C6H11AlCl2O (P-1): theory against experiment

Volume
- calculated, r2SCAN+rVV10: 10.11 Å³/atom
- experiment: 10.52 Å³/atom (120 K, diffraction)